DFT results

Q: What does GFN1-xTB (tight binding) give for altaite (PbTe) (uniaxial strain ∥ [001]: +0.5%)?
A: The volume per atom is 30.3 Å³/atom.
Experimentally, unstrained PbTe (Fm-3m) has a volume of 33.60 Å³/atom (diffraction).

Q: What does MACE-MPA-0+D3(BJ) (machine-learned potential) give for wurtzite CdSe [P63mc] (+3% uniaxial strain along [11-20])?
A: The volume per atom is 29.1 Å³/atom.
Experimentally, unstrained CdSe (P63mc) has a volume of 28.05 Å³/atom (diffraction).

Q: What does PET-OMat-S (machine-learned potential) give for ScRuP [P-62m]?
A: The volume per atom is 15.0 Å³/atom.

Task: estimate the PET-OMat-S (machine-learned potential) result for AuAgI<sub>2</sub> [R3m].
Answer: volume per atom 35.5 Å³/atom

Task: estimate the GGA-PBE result for Al<sub>2</sub>AsSb [P-4m2].
Answer: volume per atom 26.7 Å³/atom

Task: estimate the PET-OMat-S (machine-learned potential) result for GaAl2AsSb2 [Imm2] (at 6 GPa).
Answer: volume per atom 25.4 Å³/atom

Task: estimate the PET-OMat-S (machine-learned potential) result for Y<sub>4</sub>AgHg<sub>2</sub>In [R-3m].
Answer: volume per atom 25.7 Å³/atom

Q: What does GGA-PBEsol give for Mg4S2SeTe [P2/m]?
A: The volume per atom is 20.1 Å³/atom.

Task: estimate the rigid-ion Morse (force field) result for Mg<sub>3</sub>Zn<sub>4</sub>O<sub>7</sub> [Cm] (Cm ordering, 43% unlike pairs).
Answer: volume per atom 11.8 Å³/atom

Q: What does MACE-MPA-0 (machine-learned potential) give for IrPt<sub>3</sub>Si<sub>4</sub> [Pm]?
A: The volume per atom is 15.0 Å³/atom.

Task: estimate the PET-MAD-S 1.6 (machine-learned potential) result for InGaSb<sub>2</sub> [Cm].
Answer: volume per atom 31.8 Å³/atom

Q: What does GGA-PBE give for rhodochrosite (manganese(II) carbonate) [R-3c]?
A: The volume per atom is 10.5 Å³/atom.
Experimentally, it has a volume of 10.29 Å³/atom (295 K, diffraction).